First-principles data

compound	space group	system	functional	remark	result	lab value
wurtzite indium arsenide	P6<sub>3</sub>mc	-	r2SCAN	-	K<sub>0</sub> 57 GPa	InAs (zincblende, F-43m): bulk modulus = 60 GPa
gallium phosphide	-	-	PBE0	-	calculated smallest direct gap 3.432 eV	smallest direct gap = 2.9 eV
Mg3ZnTe4	Cmmm	-	r2SCAN	-	density 5.187 g/cm3; average nearest-neighbor distance ⟨d<sub>NN</sub>⟩ 2.828 Å; lattice parameter a 8.462 Å; b 11.67 Å; unit-cell edge length c 4.205 Å; average distance from the Mg site to its 6 nearest neighbors 2.975 Å	-
Cs<sub>2</sub>AgGaCl<sub>6</sub>	Fm-3m	-	SevenNet-0 (machine-learned potential)	-	ΔE<sub>f</sub> -1.43 eV atom⁻¹	-
Cs<sub>2</sub>Zn<sub>3</sub>N<sub>2</sub>S	P6/mmm	-	PBE	-	ΔE<sub>f</sub> -0.14 eV atom⁻¹	-
Sc<sub>6</sub>FeSb<sub>2</sub>	P-62m	ε<sub>biax</sub> = -3% in the (0001) plane	WC	-	electronic density of states near the Fermi level (within about 0.2 eV) 0.894 states/eV per atom; E<sub>strain</sub> 18.20 meV per atom; average in-plane stress (σ<sub>xx</sub> + σ<sub>yy</sub>)/2 (tensile > 0) -4.783 GPa	-
SrCo<sub>2</sub>P<sub>2</sub>	I4/mmm	+1.6% uniaxial deformation along [001], cell otherwise fixed	PBE	-	magnetic moment 0.14 μ_B/atom	-
LaHgAl3	I4mm	-	rev-vdW-DF2	doubtful	electronic density of states near the Fermi level (within about 0.2 eV) 0.383 states/eV per atom	-
Mg<sub>2</sub>MnSe<sub>3</sub>	C2/m	-	r2SCAN	-	magnetic moment 0.00 μ_B/atom	-
Ba<sub>2</sub>CaTi<sub>3</sub>O<sub>9</sub>	P4/mmm	ε<sub>biax</sub> = +1.5% in the (001) plane	PBE	-	E<sub>strain</sub> 5.448 meV per atom; average in-plane stress (σ<sub>xx</sub> + σ<sub>yy</sub>)/2 (tensile > 0) 4.608 GPa	-
thortveitite-type zinc pyrophosphate	-	-	PBE	-	average distance from the P site to its 4 nearest neighbors 1.550 Å	-
Sn<sub>3</sub>ZnO<sub>4</sub>	Pmm2	ε<sub>biax</sub> = -2.25% in the (001) plane	MACE-MPA-0+D3(BJ) (machine-learned potential)	-	volume per atom 17.6 A^3/atom	-
MnPtNi<sub>2</sub>	Cmmm	-	PBEsol	not the ground state	electronic density of states near the Fermi level (within about 0.2 eV) 0.898 states/eV per atom; average band velocity magnitude at E<sub>F</sub> 3.163 10⁵ m/s; spin polarization near E<sub>F</sub> -4.39 %; largest local magnetic moment (spin contribution) 3.473 Bohr magnetons; Drude ħω_p (rms average over x, y and z) 5.635 eV; bulk resistivity × MFP, directional mean 7.690 10⁻¹⁶ Ω m²	-
Ga<sub>5</sub>AlN<sub>6</sub>	Cm	ε<sub>biax</sub> = -3% in the (001) plane	GFN1-xTB (tight binding)	-	volume per atom 12.4 A^3/atom	-
rutile germania	-	-2.4% strain applied along the [001] axis	PET-OMAD-S (machine-learned potential)	without LO-TO splitting	top zone-centre optical mode 816 cm-1	unstrained GeO2 (rutile, P42/mnm): highest zone-centre phonon = 870 cm⁻¹ (single crystal, B2g, Raman)
Ga6Te3Se2S	-	sheet, +3% biaxial strain in its plane	PBE	-	average nearest-neighbor distance ⟨d<sub>NN</sub>⟩ 2.528 Å; height difference Δz between the highest and lowest atoms 5.058 Å; shortest bond length from Se to its first coordination sphere 2.512 Å; distance from Se to its farthest first-shell neighbor 2.574 Å	-
Al3B3N4P2	P3m1	-	PET-OMat-S (machine-learned potential)	doubtful: it includes the strain energy of another functional's geometry	ΔE<sub>f</sub> -0.19 eV atom⁻¹	-
HfSiC2	P3m1	-	PET-OMAD-S (machine-learned potential)	-	C<sub>44</sub> 21.30 GPa; Poisson's ratio from the Hill-averaged bulk and shear moduli 0.352	-
VO2	I41/amd	-	PBE	-	volume per atom 11.0 A^3/atom	VO2 (P21/c): volume = 9.84 Å³/atom (diffraction)
GeSi4C4Sn	P3m1	+1.5% biaxial strain in the (0001) plane	rev-vdW-DF2	-	E<sub>strain</sub> 7.632 meV per atom; average in-plane stress (σ<sub>xx</sub> + σ<sub>yy</sub>)/2 (tensile > 0) 5.877 GPa	-
Pd<sub>6</sub>Si<sub>2</sub>Ge	P3	-	SevenNet-0 (machine-learned potential)	doubtful: it relaxed to a cell whose proportions differ from the given one's by over 8%	ΔE<sub>f</sub> -0.63 eV atom⁻¹	-
Sc<sub>2</sub>Ge<sub>2</sub>Se<sub>5</sub>	-	sheet, under an in-plane biaxial strain of -1%	LDA	-	E<sub>strain</sub> 1.926 meV per atom; average in-plane stress σ<sub>2D</sub> (+ tensile, − compressive) -1.925 N/m	-
ZrAsBr	-	sheet, ε<sub>yy</sub> = +2.4%, other strain components zero, y in-plane and ⊥ shortest lattice vector	PBE0@PBE	-	calculated band gap 3.03 eV	-
MnCoNi<sub>2</sub>	Pmmm	ε<sub>biax</sub> = -0.8% in the (001) plane	MEAM (force field)	not the ground state	E<sub>strain</sub> 1.478 meV per atom; average in-plane stress (σ<sub>xx</sub> + σ<sub>yy</sub>)/2 (tensile > 0) -2.619 GPa	-
thallium tellurite	C2/m	-	PBE	-	ΔE<sub>f</sub> -0.74 eV atom⁻¹	-
SnPtS<sub>4</sub>	C2/m	-	rVV10	-	volume per atom 21.6 A^3/atom	-
ordered Cu<sub>3</sub>Ta<sub>0.5</sub>Nb<sub>0.5</sub>Te<sub>4</sub>	P-42m	ε<sub>biax</sub> = -1.6% in the (110) plane	PBEsol	-	volume per atom 24.6 A^3/atom	-
ordered GeSe<sub>0.5</sub>Te<sub>0.5</sub>	-	sheet, under an in-plane biaxial strain of +0.5%	HSE06@PBE	-	electron affinity 3.39 eV	-
GeSb2Te4	-	sheet	MS2	doubtful	electron affinity 4.23 eV	-
Ba<sub>2</sub>ZrS<sub>4</sub>	I4/mmm	ε<sub>biax</sub> = +0.5% in the (001) plane	PBEsol	without LO-TO splitting	top zone-centre optical mode 356 cm-1	-
PbGeO2	P4/nmm	-	rev-vdW-DF2	-	volume per atom 17.6 A^3/atom	-
AgSnF<sub>6</sub>	P-1	ε<sub>biax</sub> = -3% in the (001) plane	LDA	-	lattice parameter a 4.741 Å; b 4.860 Å; unit-cell edge length c 5.678 Å; density 5.454 g/cm3; average nearest-neighbor distance ⟨d<sub>NN</sub>⟩ 1.984 Å; shortest bond length from Ag to its first coordination sphere 2.070 Å	AgSnF6 (P-1): a = 5.204, b = 5.253, c = 5.632 Å (powder, on the paper's own axes)